{"formula": "half-Heusler ScPdSb", "xc": "HSE06", "calculated bandgap [eV]": 0.47, "expt.": "band gap 0.23 eV"}
{"formula": "rhombohedral TlAgTe2", "sg": "R-3m", "xc": "PBE", "calculated bandgap [eV]": 0.00, "expt.": "TlAgTe2 (phase not stated): band gap 0.6 eV"}
{"formula": "cubic NaTl2GaF6", "sg": "Fm-3m", "xc": "DD-r²SCANH with spin-orbit coupling", "calculated bandgap [eV]": 7.03}
{"formula": "tetragonal Na2FeAgAs2", "sg": "P-4m2", "xc": "HSE06", "calculated bandgap [eV]": 0.53}
{"formula": "CuHgTeI", "sg": "R3m", "xc": "HSE06", "calculated bandgap [eV]": 0.95}
{"formula": "KNaH2", "sg": "R-3m", "xc": "HSE06", "calculated bandgap [eV]": 4.50}
{"formula": "rhombohedral Ag9Au7S8", "sg": "R-3m", "xc": "HSE06", "calculated bandgap [eV]": 1.77}
{"formula": "monoclinic GaSe", "sg": "C2/m", "xc": "HSE06", "calculated bandgap [eV]": 2.51, "expt.": "GaSe (phase not stated): band gap 2.13 eV"}
{"formula": "alpha-P4S4", "xc": "HSE06", "calculated bandgap [eV]": 2.90}
{"formula": "cubic Rb2CuGaF6", "sg": "Fm-3m", "xc": "HSE06", "calculated bandgap [eV]": 3.01}
{"formula": "hexagonal K2NaZn3P3", "sg": "P-6m2", "xc": "HSE06", "calculated bandgap [eV]": 1.46}
{"formula": "hexagonal WMoTe4", "sg": "P-6m2", "xc": "HSE06+D3", "calculated bandgap [eV]": 1.00}